Computed values

Calculations on a neutral Na interstitial in Na2S [Pnma] (24-atom cell, S-rich) with DFT-PBEsol yield an energy of formation of 3.60 eV.
With DFT-PBE, we obtain for the (110) face of α-ZnCl2 (8.3 Å thin film) an electron affinity of 4.01 eV.
With DFT-PBEsol, we obtain for the (001) face of cubic TlCl [Fm-3m, cubic] (16.3 Å thin film) an IP of 5.50 eV.
Calculations on monoclinic Ca3WO6 [P2_1/c, monoclinic] with DFT-r2SCAN yield an E_f of -3.08 eV/atom. Experimentally, it has a formation enthalpy of -2933 kJ/mol, or -3.0399 eV/atom (298 K).
With DFT-r2SCAN, we obtain for a Zr_Hf center (site 2 of 2) in monoclinic ordered HfMo0.5W0.5O5 [Cm, monoclinic] (1 out of 4) a unit-cell parameter a of 7.818 Å, a b lattice parameter of 7.540 Å, a unit-cell parameter c of 7.117 Å, a doped-site bond distance d_avg, averaged over the 6 nearest neighbours of 2.133 Å and a volume change per atom of 0.153 %.
With DFT (LDA), we obtain for a two-dimensional (2D) nanosheet of rhombohedral CdP2SnS6 [R-3, rhombohedral] (number of layers: 3) (remark: doubtful) an IP of 5.72 eV.
Calculations on monoclinic ordered AgAsS1.5Se1.5 [Cm, monoclinic] with DFT-PBE yield a mean interatomic distance between selenium and its 4 nearest neighbouring atoms of 2.643 Å.
Calculations on the (11-20) face of trigonal ordered Hg0.5Zn0.5S0.5Se0.5 [P3m1, trigonal] (4.0 Å thin film) with HSEsol yield a calculated smallest direct gap of 3.059 eV.
Calculations on a neutral V_Ti center (site 1 of 3) in orthorhombic Ba2SrTi3O9 [Amm2, orthorhombic] (supercell size: 30 atoms, reference: pure elements) with PET-OMat-S (machine-learned potential) yield an energy of formation of 13.94 eV.
Calculations on a neutral N interstitial in A15 Nb3Sn [Pm-3n] (32-atom cell) with DFT-r2SCAN (remark: doubtful) yield a D(E) averaged from about 0.4 eV below to about 0.4 eV above EF of 0.828 states/eV per atom.
With DFT-PBE, we obtain for NiFe [P2/m] a magnetization M of 1.63 μ_B/atom. Experiment gives Fe0.5Ni0.5 (alloy, Fm-3m) a saturation moment per atom of 1.69 μB (experimental value quoted from Swartzendruber et al.).
Calculations on the (11-20) face of α-GeTe (4.2 Å thin film) with HSE06@PBE yield a calculated smallest direct gap of 0.969 eV.